DFT results

| crystal | symmetry | system | method | result | expt. |
|---|---|---|---|---|---|
| wolframite-type FeWO₄ | - | - | HSE06, corrected for spin-orbit coupling | theoretical bandgap 2.4 eV | - |
| rhombohedral Bi₂Te₃ | - | - | r²SCAN0 | Debye temperature 132 K | Debye temperature = 155 K (rhombohedral) |
| monoclinic WO₃ | P2₁/c, #14 | geometry: r2SCAN | GLLB-SC | theoretical bandgap 3.4 eV | band gap = 2.71 eV (monoclinic I (γ), quasi-cubic-like crystals, nearly equal {002}, {200}, {020} facets) |
| zinc blende ZnS | - | - | HSEsol | volume 19 Å3/atom | volume = 19.09 Å³/atom (diffraction) |